First-principles data

## VRh2Ga (space group P4/mmm), neutral Ga vacancy, 32-atom cell
r2SCAN meta-GGA results
mean radial shift ⟨Δr⟩ of the defect's first neighbours (negative if inward): -0.023 Å
maximum host-atom displacement: 0.124 Å

## PtAg₃ (space group Pm3̄m), bismuth incorporated on the silver sublattice, 1 in 24
vdW-DF3-opt1 results
remark: doubtful: it includes the strain energy of another functional's geometry
energy of substitution: -0.23 eV

## Sc₄PtIn₃ (space group P4/mmm), (110)-oriented surface, 11.4 Å film
HSE06 hybrid DFT results
workfunction: 3.77 eV

## Au3Cu (space group Pm-3m), Sc substituting for Au, 1 in 24
DFT (PBEsol) results
energy of substitution: -1.92 eV

## D03 Fe3Ga (space group Fm-3m), Mn substituting for Ga, 1 in 8
r2SCAN meta-GGA results
a-axis length: 5.798 Å
mean distance between the dopant and its 8 nearest neighbours: 2.476 Å
change in average atomic volume: 0.172 %

## Nb₃S (space group C2)
GFN1-xTB (tight binding) results
mean density of states in a window of roughly ±0.4 eV centred on E_F: 2.361 states/eV per atom

## In₄Ga₂N₅As (space group P1), silicon incorporated on the gallium sublattice (4-fold site), 1 in 4
HSE06 hybrid DFT results
mean density of states in a window of roughly ±0.4 eV centred on E_F: 0.079 states/eV per atom

## ordered In₀.₅Ga₀.₅S (space group C2/m)
r2SCAN+D3(BJ) results
harmonic mean of the directional hole effective masses: 0.407 m_0
G_Hill: 17.93 GPa
aggregate Young's modulus Y (VRH): 45.65 GPa
energy relative to the composition-weighted average of GaS and InS in their R3̄m forms: 16.63 meV/atom

## BaAg₂Al (space group P6₃/mmc), (101̄0)-oriented surface, 7.9 Å film
r2SCAN+SOC results
remark: doubtful: it includes the strain energy of another functional's geometry
specific surface energy: 0.90 J m⁻²

## InVO₄ (indium orthovanadate), (001)-cut slab, about 7 Å thick
r2SCAN meta-GGA results
CBM depth below vacuum: 4.78 eV

## Pt2SnSi2 (space group P63/mmc), As substituting for Sn, 1 in 8
DFT (PBEsol) results
mean density of states in a window of roughly ±0.4 eV centred on E_F: 0.327 states/eV per atom

## YZrZn₂ (space group Fm3̄m), (110)-oriented surface, 7.2 Å film
HSE06 hybrid DFT results
remark: doubtful: it includes the strain energy of another functional's geometry
specific surface energy: 1.38 J m⁻²

## Ru₂Ir₃Zn (space group P4/mmm)
vdW-DF results
mean density of states in a window of roughly ±0.2 eV centred on E_F: 0.737 states/eV per atom

## MgY₃Cu₈ (space group Cm), silver incorporated on the copper sublattice (site 3 of 4), 1 in 24
r2SCAN meta-GGA results
energy of substitution: 0.15 eV

## Sc₂W₂C₃ (space group C2/m), (110)-oriented surface, 9.1 Å film
r2SCAN meta-GGA results
specific surface energy: 2.58 J m⁻²

## ScPdNiSi₃ (space group C2/m), indium incorporated on the palladium sublattice, 1 in 8
HSE06 hybrid DFT results
mean density of states in a window of roughly ±0.4 eV centred on E_F: 0.287 states/eV per atom

## VTaO₄ (space group I4̄m2), neutral tantalum vacancy defect, 30-atom cell, from the pure elements
WC results
remark: doubtful: it includes the strain energy of another functional's geometry
E_form: 4.20 eV

## Rb2WClI4Br (space group I4mm)
DFT (PBEsol) results
mean density of states in a window of roughly ±0.4 eV centred on E_F: 0.769 states/eV per atom
frequency of the highest optical mode at Γ in the computed cell: 310.0 cm-1

## Zr₄RuN₂ (space group Cmcm), sulfur incorporated on the nitrogen sublattice, 1 in 8
MS-B86bl results
remark: doubtful: it includes the strain energy of another functional's geometry
energy of substitution: 0.86 eV

## CaMgAuIn (space group Cmc2₁), (010)-oriented surface, 5.2 Å film
DFT (PBEsol) results
mean density of states in a window of roughly ±0.2 eV centred on E_F: 0.727 states/eV per atom

## Al₃In₃PAs₅ (space group P1)
MGGAC results
theoretical bandgap: 2.29 eV

## MgPt₅Pd₂ (space group C2/m), nickel incorporated on the palladium sublattice, 1 in 8
DFT (PBEsol) results
energy of substitution: 0.21 eV

## HfGe₂BiO₈ (space group I4̄m2)
r2SCAN meta-GGA results
a-axis length: 6.825 Å
length of lattice vector c: 6.378 Å
ρ_calc: 7.385 g/cc
average nearest-neighbor distance: 1.823 Å
closest atom–atom distance: 1.748 Å

## MoB (molybdenum monoboride) (space group Pnma)
SevenNet-0 (machine-learned potential) results
bulk modulus B: 314 GPa
lab value: MoB (I41/amd): bulk modulus 311 GPa (powder, angle-dispersive X-ray diffraction in a diamond anvil cell)